Simulation summary

compound & space group & system & theory & remark & result & measured \\
\hline
InS (indium(II) sulfide) & R3̄m & -3% (0001) biaxial strain, out-of-plane dimension fixed & HSE06+D3(BJ) & - & calculated minimum direct band gap 2.122 eV & unstrained InS (orthorhombic, Pnnm): smallest direct gap 2.58 eV (single crystal, 10 K, optical absorption) \\
B2 Ga1 In1 N4 & R3m & - & r2SCAN+rVV10+SOC & - & calculated minimum direct band gap 1.043 eV & - \\
B3 aluminium antimonide & - & under an applied pressure of 2 GPa & DD-RSH-CAM & - & calculated minimum direct band gap 2.308 eV & AlSb (zincblende, F-43m) at ambient pressure: smallest direct gap 2.4 eV \\
C2 Ge1 Si1 & P4̄m2 & under an applied pressure of 2 GPa & DD-r2SCANH & - & calculated minimum direct band gap 2.916 eV & - \\
NaMgTeI & P3m1 & - & DD-r2SCANH & - & calculated minimum direct band gap 4.330 eV & - \\
As1 Ca1 Na1 O4 & I4̄ & - & HSE06 & - & calculated minimum direct band gap 5.762 eV & - \\
Cl4 Co4 O1 S3 & P3m1 & - & HSE06 & - & calculated minimum direct band gap 2.592 eV; directional harmonic mean hole mass ⟨1/m_h*⟩⁻¹ 1.758 m_0 & - \\
AgZn3InSe5 & P1 & on the lattice of AgZn3InS5 & HSE06 & doubtful: a control may not isolate what it is meant to, or may not be quite as described & calculated minimum direct band gap 2.216 eV & - \\
K2 Rb2 S1 Se1 & Pmn2₁ & +1% equibiaxial strain in (010) & r2SCAN & - & calculated minimum direct band gap 2.658 eV & - \\
Fr1 Nb1 S4 Tl2 & I4̄2m & +1.6% strain applied along the [110] axis & rev-vdW-DF2 & - & calculated minimum direct band gap 2.514 eV & - \\
Al1 In1 P2 & P4̄m2 & -1.5% equibiaxial strain in (100) & GW (G0W0 from HSE06) & - & calculated minimum direct band gap 2.227 eV & Al0.5In0.5P (alloy, F-43m): smallest direct gap 2.61 eV (film, 6e+17 carriers per cm³, p-type cladding layer in laser structure, photoreflectance) \\
Al3PAsSb & Cm & - & HSE06 & - & calculated minimum direct band gap 1.486 eV & - \\
Al1 Au1 S2 & R3̄m & +1% equibiaxial strain in (0001) & mBJ & - & calculated minimum direct band gap 2.724 eV & - \\
In1 N4 Sc1 Y2 & R3m & - & LAK & - & calculated minimum direct band gap 2.071 eV & - \\
In1 N3 Sc2 & Immm & +1% strain applied along the [100] axis & MS0 & - & calculated minimum direct band gap 2.208 eV & - \\
Cs1 Li1 Te2 Zn1 & I4̄m2 & - & PBEsol & - & calculated minimum direct band gap 1.571 eV & - \\
wolframite-type gallium orthotantalate & - & - & HSE06 & - & calculated minimum direct band gap 5.348 eV & - \\
Pb2SnZnSe4 & Pm & - & HSE06 & - & calculated minimum direct band gap 2.017 eV & - \\
Pb2 S3 Sr1 & P3̄m1 & - & WC & - & calculated minimum direct band gap 1.118 eV & - \\
Al1 In3 Sb4 & I4̄2m & - & r2SCAN & - & calculated minimum direct band gap 0.506 eV & - \\
Mg2 Se1 Te3 Zn2 & R3m & +2% strain applied along the [112̄0] axis & GW (G0W0 from r2SCAN) & - & calculated minimum direct band gap 2.707 eV & - \\
BaVBiO6 & P312 & - & B3PW91 & - & calculated minimum direct band gap 2.577 eV & - \\
Be1 Se2 Te3 Zn4 & Cm & under an applied pressure of 3 GPa & GW (G0W0 from HSE06) & - & calculated minimum direct band gap 2.892 eV & - \\
Al6 As1 P2 Sb3 & P3m1 & lattice fixed to that of Ga₆P₂AsSb₃ & r2SCAN0 & - & calculated minimum direct band gap 2.002 eV & - \\